Mn8SiV7 [R3m]
functional: DFT (r2SCAN)
bulk modulus: 96 GPa

2H-NbSe2 [P63/mmc]
functional: DFT (r2SCAN)
V/N: 24 Å^3/atom
experiment: volume = 21.44 Å³/atom (diffraction)